Ba3Si6N2O12 (P-3): theory against experiment

Lattice constant a. Calculations give 7.527 Å with DFT-HSE06 and 7.519 Å with DFT-r2SCAN. Measurements give 7.5 Å and 7.505 Å.

Lattice constant c. Calculations give 6.519 Å with DFT-HSE06 and 6.488 Å with DFT-r2SCAN. In the lab it is 6.5 Å, 6.468 Å (X-ray diffraction) and 6.47 Å.

Band gap. Calculations give 6.35 eV with HSE06@PBE, 7.57 eV with GW (G₀W₀@r2SCAN), 4.82 eV with DFT-PBE, 4.80 eV with WC, 4.65 eV with DFT-PBEsol, 5.33 eV with DFT-r2SCAN, 5.27 eV with r2SCAN+rVV10, 6.35 eV with DFT-HSE06, 8.24 eV with GLLB-SC and 7.46 eV with r2SCAN0. Experiment gives 5.25 eV (optical gap, powder, Tauc plot with exponent 1/2, diffuse reflectance).